- CaAgBi [P63mc]: r2SCAN+rVV10 B/G ratio 1.86, longitudinal wave speed cL 3.45 km/s, vt 1.93 km/s, vm 2.15 km/s, TD 216 K, minimum lattice thermal conductivity 0.46 W/m·K [observed: Debye temperature = 185 K (single crystal, calorimetric, low-temperature Cp/T fit with T^3 and T^5 terms)]
- SrPdAl2 [Cmcm, No. 63]: DFT-r2SCAN (remark: metallic, and in good metals electrons carry most of the heat) B/G ratio 1.65, longitudinal wave speed cL 4.75 km/s, vt 2.75 km/s, vm 3.05 km/s, TD 322 K, minimum lattice thermal conductivity 0.72 W/m·K
- ZrTi2Pt4Sb4 [I-42m, No. 121]: DFT-r2SCAN B/G ratio 2.56, longitudinal wave speed cL 4.44 km/s, vt 2.25 km/s, vm 2.52 km/s, TD 268 K, minimum lattice thermal conductivity 0.63 W/m·K
- Bi2Sb3 [Cm]: r2SCAN+rVV10 (remark: metallic, and in good metals electrons carry most of the heat) B/G ratio 1.68, longitudinal wave speed cL 2.91 km/s, vt 1.68 km/s, vm 1.86 km/s, TD 174 K, minimum lattice thermal conductivity 0.34 W/m·K
- TbNiGa [Pnma, No. 62]: DFT-r2SCAN (remark: metallic, and in good metals electrons carry most of the heat) B/G ratio 3.80, longitudinal wave speed cL 3.85 km/s, vt 1.70 km/s, vm 1.92 km/s, TD 219 K, minimum lattice thermal conductivity 0.59 W/m·K
- GeIr2Se5 [P2/m, No. 10]: r2SCAN+rVV10 B/G ratio 1.58, longitudinal wave speed cL 3.47 km/s, vt 2.03 km/s, vm 2.25 km/s, TD 242 K, minimum lattice thermal conductivity 0.54 W/m·K
- Ba2Sr3CaTe6 [C2/m, No. 12]: r2SCAN+rVV10 B/G ratio 1.64, longitudinal wave speed cL 3.64 km/s, vt 2.11 km/s, vm 2.34 km/s, TD 207 K, minimum lattice thermal conductivity 0.39 W/m·K
- Tb8Rh5C12 [C2/m, No. 12]: DFT-r2SCAN (remark: metallic, and in good metals electrons carry most of the heat) B/G ratio 1.93, longitudinal wave speed cL 4.83 km/s, vt 2.68 km/s, vm 2.98 km/s, TD 362 K, minimum lattice thermal conductivity 0.94 W/m·K
- AuAl [Pnma, No. 62]: DFT-r2SCAN (remark: metallic, and in good metals electrons carry most of the heat) B/G ratio 4.25, longitudinal wave speed cL 3.77 km/s, vt 1.60 km/s, vm 1.80 km/s, TD 208 K, minimum lattice thermal conductivity 0.58 W/m·K
- Ag5ScF8 [I-4]: DFT-r2SCAN B/G ratio 10.9, longitudinal wave speed cL 3.69 km/s, vt 1.06 km/s, vm 1.20 km/s, TD 153 K, minimum lattice thermal conductivity 0.59 W/m·K
- Li2Ca3N6 [Pmma, No. 51]: DFT-r2SCAN (remark: metallic, and in good metals electrons carry most of the heat) B/G ratio 1.73, longitudinal wave speed cL 6.95 km/s, vt 3.97 km/s, vm 4.41 km/s, TD 568 K, minimum lattice thermal conductivity 1.6 W/m·K
- ScMg2Pd [Cmcm, No. 63]: DFT-r2SCAN (remark: metallic, and in good metals electrons carry most of the heat) B/G ratio 2.89, longitudinal wave speed cL 4.95 km/s, vt 2.41 km/s, vm 2.71 km/s, TD 296 K, minimum lattice thermal conductivity 0.73 W/m·K
- Ba3Cd2Sb4 [C2/m, No. 12]: r2SCAN+rVV10 (remark: metallic, and in good metals electrons carry most of the heat) B/G ratio 1.71, longitudinal wave speed cL 3.32 km/s, vt 1.90 km/s, vm 2.11 km/s, TD 193 K, minimum lattice thermal conductivity 0.37 W/m·K
- Y2CoNi3Ge4 [P-4m2, No. 115]: DFT-r2SCAN (remark: metallic, and in good metals electrons carry most of the heat) B/G ratio 2.08, longitudinal wave speed cL 5.38 km/s, vt 2.91 km/s, vm 3.25 km/s, TD 386 K, minimum lattice thermal conductivity 0.99 W/m·K
- NiCo(PO4)2 [P21/m, No. 11]: r2SCAN+U B/G ratio 1.24, longitudinal wave speed cL 6.06 km/s, vt 3.78 km/s, vm 4.16 km/s, TD 561 K, minimum lattice thermal conductivity 1.6 W/m·K
- PtP2S6 [C2]: r2SCAN+rVV10 B/G ratio 1.67, longitudinal wave speed cL 3.84 km/s, vt 2.22 km/s, vm 2.46 km/s, TD 267 K, minimum lattice thermal conductivity 0.61 W/m·K
- PrRu4Sb12 [Im-3, No. 204]: DFT-r2SCAN (remark: metallic, and in good metals electrons carry most of the heat) B/G ratio 1.89, longitudinal wave speed cL 4.65 km/s, vt 2.59 km/s, vm 2.89 km/s, TD 298 K, minimum lattice thermal conductivity 0.66 W/m·K [observed: Debye temperature = 232 K (calorimetric, low-temperature heat capacity)]
- YAu4Zn6 [P-6m2, No. 187]: DFT-r2SCAN (remark: metallic, and in good metals electrons carry most of the heat) B/G ratio 7.39, longitudinal wave speed cL 3.41 km/s, vt 1.16 km/s, vm 1.31 km/s, TD 151 K, minimum lattice thermal conductivity 0.47 W/m·K
- Ag5Au6Al [Cmmm, No. 65]: DFT-r2SCAN (remark: metallic, and in good metals electrons carry most of the heat) B/G ratio 5.35, longitudinal wave speed cL 3.37 km/s, vt 1.30 km/s, vm 1.48 km/s, TD 171 K, minimum lattice thermal conductivity 0.50 W/m·K
- CaCu4Ag8 [I4/mmm, No. 139]: DFT-r2SCAN (remark: metallic, and in good metals electrons carry most of the heat) B/G ratio 3.25, longitudinal wave speed cL 4.01 km/s, vt 1.87 km/s, vm 2.11 km/s, TD 246 K, minimum lattice thermal conductivity 0.66 W/m·K
- BiSb3O9 [P21/m]: DFT-r2SCAN B/G ratio 1.67, longitudinal wave speed cL 5.93 km/s, vt 3.42 km/s, vm 3.80 km/s, TD 485 K, minimum lattice thermal conductivity 1.3 W/m·K
- Ni2CrTe3 [P21/m, No. 11]: r2SCAN+rVV10 (remark: metallic, and in good metals electrons carry most of the heat) B/G ratio 1.70, longitudinal wave speed cL 2.96 km/s, vt 1.70 km/s, vm 1.89 km/s, TD 200 K, minimum lattice thermal conductivity 0.45 W/m·K
- Sr3Be2O5 [P21/c]: DFT-r2SCAN B/G ratio 1.50, longitudinal wave speed cL 5.67 km/s, vt 3.37 km/s, vm 3.73 km/s, TD 462 K, minimum lattice thermal conductivity 1.2 W/m·K
- Nb3Fe8In [P3m1, No. 156]: DFT-r2SCAN (remark: metallic, and in good metals electrons carry most of the heat) B/G ratio 1.84, longitudinal wave speed cL 5.58 km/s, vt 3.13 km/s, vm 3.49 km/s, TD 433 K, minimum lattice thermal conductivity 1.1 W/m·K
- NiSeS [P213, No. 198]: DFT-r2SCAN B/G ratio 1.37, longitudinal wave speed cL 5.46 km/s, vt 3.32 km/s, vm 3.67 km/s, TD 426 K, minimum lattice thermal conductivity 1.0 W/m·K
- CdGa4Bi4S [R3m]: r2SCAN+rVV10 (remark: metallic, and in good metals electrons carry most of the heat) B/G ratio 2.01, longitudinal wave speed cL 3.36 km/s, vt 1.84 km/s, vm 2.05 km/s, TD 196 K, minimum lattice thermal conductivity 0.40 W/m·K
- CuGa5Te8 [P-42m, No. 111]: r2SCAN+rVV10 B/G ratio 1.70, longitudinal wave speed cL 3.49 km/s, vt 2.00 km/s, vm 2.22 km/s, TD 214 K, minimum lattice thermal conductivity 0.43 W/m·K
- Ba4Ti3O10 [Fmm2]: DFT-r2SCAN B/G ratio 1.88, longitudinal wave speed cL 5.50 km/s, vt 3.07 km/s, vm 3.41 km/s, TD 422 K, minimum lattice thermal conductivity 1.1 W/m·K
- EuIr2Si2 [I4/mmm, No. 139]: DFT-r2SCAN (remark: metallic, and in good metals electrons carry most of the heat) B/G ratio 1.36, longitudinal wave speed cL 4.98 km/s, vt 3.03 km/s, vm 3.35 km/s, TD 387 K, minimum lattice thermal conductivity 0.93 W/m·K [observed: Debye temperature = 270 K (single crystal, calorimetric, low-temperature specific heat)]
- Ca4InGeN2 [Amm2]: DFT-r2SCAN (remark: metallic, and in good metals electrons carry most of the heat) B/G ratio 1.46, longitudinal wave speed cL 5.26 km/s, vt 3.15 km/s, vm 3.48 km/s, TD 378 K, minimum lattice thermal conductivity 0.85 W/m·K
- Sc4PtAu2Zn [R-3m, No. 166]: DFT-r2SCAN (remark: metallic, and in good metals electrons carry most of the heat) B/G ratio 2.68, longitudinal wave speed cL 4.26 km/s, vt 2.13 km/s, vm 2.39 km/s, TD 267 K, minimum lattice thermal conductivity 0.67 W/m·K
- MnTi2O4 [I41/a, No. 88]: r2SCAN+U B/G ratio 3.29, longitudinal wave speed cL 7.24 km/s, vt 3.37 km/s, vm 3.79 km/s, TD 498 K, minimum lattice thermal conductivity 1.5 W/m·K